SiC [P-6m2] | r2SCAN meta-GGA | mean atomic volume 10.5 A^3/atom [experiment: SiC (R3m): volume = 10.35 Å³/atom (diffraction)]
Cs2GeMgSe4 [I-42m] | HSE06+D3 | mean atomic volume 29.9 A^3/atom
Sc7Zr2N6 [P-31m], (0001) surface | r²SCAN+rVV10 | workfunction 4.60 eV
HfZr2N4 [I-42d], (101) surface | r2SCAN meta-GGA | surface energy γ 2.25 J m⁻²
FePd3 (0001) surface [P-3m1] | r2SCAN meta-GGA | workfunction 4.84 eV
In31MoO32 [P4mm] | r2SCAN meta-GGA | bulk modulus K 96 GPa
Ga2Ni3Sn (20-21) surface [P-6m2], no spin | r2SCAN meta-GGA | surface energy γ 1.53 J m⁻²
N3TcZr (130) surface [Cmcm] | r2SCAN meta-GGA (remark: perhaps lowered by a distortion) | surface energy γ 1.30 J m⁻²
STAS (Al3O14Si2Sr3Ta) | HSE06 hybrid DFT (remark: without LO-TO splitting) | top zone-centre optical mode 1008 1/cm
Mo4SiTa (100) surface [P4_2/mmc] | r2SCAN meta-GGA | surface energy γ 2.66 J m⁻²
As6KTe2Th3Y4 [R-3m] | DFT (PBEsol) | ρ_calc 6.90 g/cc | energy relative to the most stable decomposition products 20 meV/atom | density of states at the Fermi level 0.35 per eV per atom
YMn2B2C [I4/mmm], (103) surface | r2SCAN meta-GGA | surface energy γ 1.90 J m⁻²
Al3CsIr4Sb [P4/nmm] | r²SCAN+rVV10 | mean atomic volume 18.7 A^3/atom
Cs2Ge4NiPt3 [I2_12_12_1] | r2SCAN meta-GGA | formation enthalpy -0.43 eV/atom
N2YZr [P4/nmm] | r2SCAN meta-GGA | ρ_calc 6.53 g/cc | energy relative to the most stable decomposition products 45 meV/atom | cohesive energy (E_coh) 6.78 eV/atom | density of states at the Fermi level 0.23 per eV per atom
C2CaHfN2Zr2 [R3m] | r2SCAN meta-GGA | formation enthalpy -1.38 eV/atom
GeMg6Te8 [Imm2] | r²SCAN+rVV10 | mean atomic volume 33.5 A^3/atom
AlBaGa2LiN4 [I4/m] | r²SCAN+rVV10 | ρ_calc 5.43 g/cc | energy relative to the most stable decomposition products 27 meV/atom | cohesive energy (E_coh) 4.57 eV/atom
Na4TiTeSe3 [P21] | HSE06 hybrid DFT | calculated min. direct gap 2.46 eV | calculated E_gap with SO coupling 2.43 eV
2H-LiNbSe2 [P63/mmc], (0001) surface | r²SCAN+rVV10 (remark: may be polar) | surface energy γ 1.22 J m⁻²
Fe2P-type Pt2Ge [P-62m] | r2SCAN meta-GGA | modulus of rigidity 33 GPa | E 94 GPa
NiAl2O4 [P4122] | r²SCAN+U | net spin moment 0.00 μ_B/atom
HgCd2O2(OH)Cl [C2/m] | G0W0@r²SCAN (with r²SCAN's spin-orbit coupling added) | calculated min. direct gap (G0W0, incl. SOC) 3.07 eV | calculated ΔE_g (direct minus fundamental, SOC-corrected G0W0) 0.00 eV
FNbO12P2Ta2 [P2_1/c] | r²SCAN+rVV10 | formation enthalpy -2.86 eV/atom